When rhombohedral Ni₉Mg₂Ca in R3̄m is calculated with r²SCAN, the cell volume per atom is 13 Å³ per atom.

We ran r²SCAN on the (112) facet of tetragonal SnVRh₂ in I4/mmm and found that its work function Φ is 4.5 eV.

We ran r2SCAN+U on monoclinic CoCu₁₆Ca₁₅O₃₂ in C2/m and found that its magnetization M is 0.0 μB per atom.

When tetragonal InScS₃ in I4₁/amd is calculated with HSE06+D3, the cell volume per atom is 22 Å³ per atom.

We ran r²SCAN on 1H-AlCaSi (nonmagnetic calculation) and found that its calculated energy band gap is 0.0 eV. In experiments on AlCaSi (P-6m2), the band gap is 0 eV (a metal, no gap).

When the (213̄0) facet of hexagonal Fe₆Ge₂B in P6̄2m is calculated with r²SCAN, the γ_surf is 1.8 J m⁻².

When monoclinic Cu₄Y₄K₂Se₉ in C2/m is calculated with HSE06, the calculated energy band gap is 1.5 eV.

We ran r²SCAN on the (0001) facet of hexagonal InLa₂ in P6̄m2 and found that its γ_surf is 0.9 J m⁻².

We ran r2SCAN+rVV10 on orthorhombic TiCaO₃ and found that its electron density-of-states effective mass is 1.63 m_e, its valence-band DOS effective mass is 6.09 m_e, its minimum CB to CB+1 separation ΔE_min around the CBM is 0.00 eV, its electron effective mass in the lightest direction is 0.74 m_e, its electron effective mass in the heaviest direction is 1.09 m_e and its energy separation between the CBM and the opposite-spin conduction band edge is 0.00 eV.

We ran r2SCAN+rVV10 on tetragonal Ag₄Tl₅Te₄ in I4/m and found that its bulk elastic modulus is 31 GPa.

When Zn15PtO16 in Cm is calculated with r2SCANh, the cell volume per atom is 12 Å³ per atom.

We ran r²SCAN on Na2ZnSnS4 in I-4 and found that its enthalpy of formation is -1.0 eV per atom.

When orthorhombic V₃BiO₉ in C222₁ (gap: HSE06) is calculated with the Bethe-Salpeter equation (on r2SCAN's bands), the BSE binding energy of the lowest singlet exciton is 1.330 eV, the energy offset ΔE of the lowest optically bright exciton from the lowest singlet state is 385 meV, the energy difference ΔE between the first non-dark singlet state and the lowest singlet state is 0.000 meV, the total oscillator strength f_tot of the first bright exciton is 0.42 per nm³, the f_osc (first bright exciton, optimal polarization) is 1.3 per nm³ and the ΔEST is 242.1 meV.

When rhombohedral Cu₃K₃P₂ in R3̄m is calculated with r2SCAN+rVV10, the magnetization M is 0.0 μB per atom.

We ran r²SCAN on monoclinic Ga₂BaAs₂ in P2₁/c and found that its cell volume per atom is 26 Å³ per atom. In the lab, it shows a volume of 25.62 Å³/atom (200 K, diffraction).

When monoclinic ordered CuIn₀.₀₆₂₅Al₀.₉₃₇₅SeS in C2 is calculated with r2SCANh, the magnetization M is 0.0 μB per atom.

When orthorhombic Al₅Ni₂Nd in Immm is calculated with r²SCAN, the root-mean-square Fermi speed ⟨v_F²⟩^(1/2) is 7.15 10⁵ m/s, the a-axis plasma energy ħω_p is 5.26 eV, the intraband plasma frequency for b-axis polarisation is 4.55 eV and the c-axis plasma energy ħω_p is 5.07 eV.

We ran r²SCAN on rock-salt BaTe in Fm-3m (no spin) and found that its cell volume per atom is 44 Å³ per atom. When BaTe (Fm-3m) is measured, the volume is 42.62 Å³/atom (diffraction).

We ran r²SCAN on tetragonal AlRuSc in P4/nmm and found that its bulk elastic modulus is 115 GPa.

When orthorhombic CuYBaS₃ in Cmcm is calculated with HSE06, the calculated minimum direct band gap is 2.37 eV and the calculated SOC-corrected band gap is 2.11 eV.

When the (510) facet of monoclinic Zr₅N₂ in C2/c is calculated with PBEsol, the work function Φ is 3.8 eV.

When Ho(TeO3)Cl in Pnma is calculated with r2SCAN+rVV10, the enthalpy of formation is -2.4 eV per atom.

When hexagonal TcSc₃ in P6₃/mmc is calculated with r2SCAN+rVV10, the enthalpy of formation is 0.0 eV per atom.

When neutral Vac(S) in tetragonal ordered Mg₀.₈Zn₀.₂S in I4̄ (S-rich conditions) is calculated with r²SCAN, the E_form is 4.5 eV.